In experiments on LiCrS2 (P-3m1) at ambient pressure, the volume is 15.57 Å³/atom (diffraction). Within PET-OMat-S (machine-learned potential), monoclinic LiCrS2 (C2/m) (under 1.5 GPa) is found to have a V/N of 15.5 Å³ per atom.
Within GGA-PBEsol, LiLa2FeO6 (R-3) (-1.5% uniaxial strain along [0001]) (remark: not the ground state) is found to have a V/N of 10.9 Å³ per atom.
Within LDA, Cu3Ag3Sn2In2 (Pm) is found to have a V/N of 17.9 Å³ per atom.
Within PET-OMAD-S (machine-learned potential), orthorhombic ZrTa2C3 (Immm) is found to have a V/N of 11.4 Å³ per atom.
Within PET-MAD-S 1.6 (machine-learned potential), rhombohedral InAl3BSb5 (R3m) is found to have a V/N of 28.2 Å³ per atom.
Within HSE, cubic Cs6TeSO8F2 (F-43m) (-1.5% isotropic strain within the (111) plane) is found to have a V/N of 24.8 Å³ per atom.
orthorhombic Ti5In (Cmmm) (-0.75% [010] uniaxial strain) was studied in r²SCAN, where its V/N equals 17.8 Å³ per atom.
Within PET-MAD-S 1.6+D3(BJ) (machine-learned potential), trigonal ordered Mg0.5Zn0.5Se (P3m1) (+3% [0001] uniaxial strain) is found to have a V/N of 24.4 Å³ per atom.
Within GGA-PBEsol, monoclinic PbMg2Zn2SeTe4 (Cm) is found to have a V/N of 30.2 Å³ per atom.
Within HSE, tetragonal CaAl2Te4 (I422) (+3% isotropic strain within the (110) plane) is found to have a V/N of 33.0 Å³ per atom.
Within MACE-MPA-0 (machine-learned potential), monoclinic ordered Ba0.5Sr0.5TiO3 (Cm) is found to have a V/N of 12.9 Å³ per atom.
Within HISS, tetragonal TiTa3Nb2Ru6 (P4mm) is found to have a V/N of 15.4 Å³ per atom.
Experiment gives unstrained InSb (F-43m) a volume of 33.85 Å³/atom (diffraction). Within HSE, orthorhombic indium antimonide (Pmna) (+1.5% [001] uniaxial strain) is found to have a V/N of 28.3 Å³ per atom.
Within HSE, cubic RhIn2 (Fm-3m) is found to have a V/N of 21.0 Å³ per atom.
In the lab, C3H4I2O2 (P21/c) at ambient pressure shows a volume of 16.35 Å³/atom (130 K, diffraction). Within rVV10, C3H4I2O2 (P21/c) (at 1.5 GPa) is found to have a V/N of 14.6 Å³ per atom.
Within GGA-PBEsol, rhombohedral ordered In0.25Al0.75Sb0.5As0.5 (R3m) is found to have a V/N of 27.3 Å³ per atom.
Fe6PtPd (Cm) was studied in MACE-MPA-0 (machine-learned potential), where its V/N equals 13.0 Å³ per atom.
tetragonal TaPd (P4/nmm) was studied in GGA-PBEsol, where its V/N equals 16.1 Å³ per atom.
Within HSE, cubic Rh7Tl (Fm-3m) is found to have a V/N of 14.4 Å³ per atom.
monoclinic ordered ScGa2Al0.5In0.5O6 (C2) (+2% [100] uniaxial strain) was studied in PET-OMat-S (machine-learned potential), where its V/N equals 11.9 Å³ per atom.
As measured, Ba2LuRuO6 (Fm-3m) has a volume of 14.15 Å³/atom (diffraction). double perovskite Ba2LuRuO6 (relaxed from P-1) was studied in SOGGA (remark: not the ground state), where its V/N equals 13.8 Å³ per atom.
monoclinic Ag8Sn3 (C2/m) was studied in GGA-PBEsol, where its V/N equals 18.5 Å³ per atom.
As measured, LaNiO3 (R-3c) has a volume of 11.25 Å³/atom (diffraction). Within HSE, orthorhombic LaNiO3 (Imma) is found to have a V/N of 11.0 Å³ per atom.
monoclinic ZrTa2Mo2C5 (C2/m) (+1% isotropic strain within the (100) plane) was studied in GGA-PBEsol, where its V/N equals 11.2 Å³ per atom.